* rhombohedral In7P2Sb5 (space group R3m): DFT (PBEsol) V/N 32 Å^3/atom
* orthorhombic Ba2Br5 (space group Ibam): r2SCAN meta-GGA V/N 33 Å^3/atom
* tetragonal VNi6Cd (space group P4/mmm): N12 V/N 12 Å^3/atom
* orthorhombic SnGe4Pb (space group Imm2), P = 3 GPa: DFT (PBEsol) V/N 26 Å^3/atom
* tetragonal Au2HgGeTe4 (space group I-42m): r2SCAN meta-GGA V/N 32 Å^3/atom
* SrMg2H6 (space group P4/mmm), at 4 GPa: MACE-MPA-0 (machine-learned potential) V/N 12 Å^3/atom
* TaP (space group Pnma): DFT (PBEsol) V/N 16 Å^3/atom
* tetragonal ordered HgSn0.5Si0.5As2 (space group I-4), +1% biaxial strain parallel to (001): DFT-LDA V/N 26 Å^3/atom
* Ga2Al3PSb4 (space group R3m): PET-OMat-S (machine-learned potential) V/N 28 Å^3/atom
* orthorhombic HgZn2SeTe2 (space group Imm2), +1% uniaxial deformation along [010]: HISS V/N 29 Å^3/atom
* tetragonal Ti3Au2Ga (space group P4/mmm): r2SCAN meta-GGA V/N 16 Å^3/atom
* tetragonal La4Ga2N (space group I4/mmm): DFT-LDA V/N 27 Å^3/atom
* Sc3CoPd2Ag3Zn3 (space group Imm2): r2SCAN meta-GGA V/N 16 Å^3/atom
* trigonal SrSnSeO6 (space group P312): SevenNet-0+D3(BJ) (machine-learned potential) V/N 14 Å^3/atom
* tetragonal YPtP2 (space group I-4m2): DFT-LDA V/N 18 Å^3/atom
* zinc-blende InSb (space group F-43m), -1.2% uniaxial strain along [001]: PET-OMat-S (machine-learned potential) V/N 36 Å^3/atom [experimental value: unstrained InSb (F-43m): volume 34.12 Å³/atom (diffraction)]
* tetragonal ordered Cd0.5Hg0.5S (space group I-42d): HSE06 hybrid DFT V/N 26 Å^3/atom
* EuGe2-type barium disilicide, +0.75% biaxial strain parallel to (10-10): r2SCAN meta-GGA V/N 26 Å^3/atom [experimental value: unstrained BaSi2 (P-3m1): volume 25.20 Å³/atom (diffraction)]
* rhombohedral Pt4P3N5 (space group R3): DFT (PBEsol) V/N 12 Å^3/atom
* TaIr3Al2 (space group P4/mmm): r2SCAN meta-GGA V/N 14 Å^3/atom
* full-Heusler Ba2AuSb: r2SCAN meta-GGA V/N 35 Å^3/atom
* rhombohedral barium titanate, -1.6% biaxial strain parallel to (11-20): DFT (PBEsol) V/N 12 Å^3/atom [experimental value: unstrained BaTiO3 (R3m): volume 12.83 Å³/atom (diffraction)]
* monoclinic BiBr3 (bismuth bromide) (space group C2/m): r²SCAN+rVV10 V/N 35 Å^3/atom [experimental value: volume 36.37 Å³/atom (diffraction)]
* tetragonal Ca4Cl3FAt4 (space group I-42m): rev-vdW-DF2 V/N 30 Å^3/atom